Simulation summary

LiIn2PS2 [I-4m2, tetragonal] by r2SCAN+rVV10 -> mean atomic volume 23.4 Å³/atom
Tm4Ir7Ge6 [Im-3m] by r2SCAN -> mean atomic volume 16.7 Å³/atom
ScInTe3 [R3m, rhombohedral] by optB86b-vdW -> mean atomic volume 32.8 Å³/atom
TiCd [P4/nmm, tetragonal] by r2SCAN -> mean atomic volume 18.8 Å³/atom; vs observed: volume 18.88 Å³/atom (diffraction)